| Crystal | Space group | Case | measured | Functional | Remark | Result |
|---|---|---|---|---|---|---|
| orthorhombic GeSi5 | Imm2, No. 44 | P = 8 GPa | - | PET-OMat-S (machine-learned potential) | - | lowest optical phonon at the zone centre (negative if imaginary) 109.5 cm⁻¹ |
| 2H-ZnS | - | +0.75% equibiaxial strain in (10-10) | unstrained ZnS (P63mc): volume = 19.81 Å³/atom (diffraction) | SCAN | - | volume 19.5 Å³ per atom |
| ZrN | P63/mmc | started as P-3m1 | ZrN (Fm-3m): formation enthalpy = -87 kcal/mol (298 K) | PBE | doubtful: it includes the strain energy of another functional's geometry | energy of formation -1.71 eV per atom |
| Cd3HgTe4 | Pm | -3% uniaxial strain along [010] | - | SevenNet-0 (machine-learned potential) | - | volume 36.2 Å³ per atom |
| Hf2Pt2S7Se | Cm | - | - | PBE+rVV10L | doubtful: it includes the strain energy of another functional's geometry | energy of formation -0.92 eV per atom |
| β-Ge3N4 | P63/m | - | - | HSE06 | - | calculated band gap 3.64 eV |
| TaNbN2 | P-6 | - | - | r²SCAN | doubtful: it includes the strain energy of another functional's geometry | energy of formation -1.37 eV per atom |
| Al2MgSe4 | - | two-dimensional crystal | - | PBEsol | - | ionization potential 4.92 eV |
| ZrHfO4 | - | two-dimensional crystal | - | PW91 | - | electron affinity 3.66 eV |
| cubic GaFe3P | Pm-3m, No. 221 | - | - | PBE | - | calculated band gap 0.00 eV |
| tetragonal W2SrBaO8 | I-4, No. 82 | +0.75% equibiaxial strain in (001) | - | HSE06 | - | calculated smallest direct gap 5.920 eV |
| Zr2SSe3 | - | two-dimensional crystal | - | LDA | - | electron affinity 5.82 eV |
| hexagonal MoWSe4 | P-6m2, No. 187 | +0.5% equibiaxial strain in (0001) | - | PBE+D3(BJ) | - | mean electron mass 0.51 electron masses |
| monoclinic GeSi5N8 | Pm, No. 6 | +2% equibiaxial strain in (001) | - | PBE | - | calculated band gap 3.76 eV |
| hexagonal MoScC2 | P6_3/mmc, No. 194 | same cell size and shape as ScCrC2 | - | PBEsol | - | density of states within about 0.2 eV of the Fermi level 0.409 states/eV per atom |
| orthorhombic WNb | Cmmm, No. 65 | P = 12 GPa | - | r2SCAN+SOC | doubtful: the k-mesh, or the interpolation on it, may be too coarse | density of states within about 0.2 eV of the Fermi level 0.579 states/eV per atom |
| awaruite (FeNi3) | - | - | ordered moment = 3.1 μB (single crystal, for Fe, 300 K, atomically ordered, neutron scattering) | r²SCAN | - | density of states within about 0.2 eV of the Fermi level 0.591 states/eV per atom; spin polarisation near the Fermi level -57.73 %; largest spin moment on one atom 3.169 μB |
| monoclinic Co3PtSiGe3 | Pm, No. 6 | - | - | MACE-MPA-0 (machine-learned potential) | - | shear modulus (Hill average) 72.29 GPa; Young's modulus (Hill average) 188.4 GPa |
| rhombohedral Al5P3Sb2 | R3m, No. 160 | - | - | PET-MAD-S 1.6 (machine-learned potential) | - | bulk modulus 65 GPa |
| monoclinic Ga3InAs2Sb2 | Pm, No. 6 | -2% equibiaxial strain in (001) | - | PBE | - | lattice constant a 7.342 Å; lattice constant b 4.219 Å; lattice constant c 7.555 Å; density 5.383 g/cm³; mean distance to the nearest neighbour 2.571 Å; shortest distance from Ga to its first shell of neighbours 2.534 Å |
| monoclinic Ga3Sb2N | Cc, No. 9 | - | - | r²SCAN | - | volume 21.5 Å³ per atom |
| tetragonal Ru2LaGe2 | I4/mmm, No. 139 | +1% equibiaxial strain in (110) | - | SCAN | - | density of states within about 0.2 eV of the Fermi level 0.439 states/eV per atom |
| zinc-blende GaAs | - | +2% [110] uniaxial strain | unstrained GaAs (F-43m): highest zone-centre phonon = 267.5 cm⁻¹ (zone-centre TO phonon) | PBE | without LO-TO splitting | top optical phonon 255 cm⁻¹ |
| Ta3NbO10 | Amm2 | - | - | PBE | - | volume 17.7 Å³ per atom |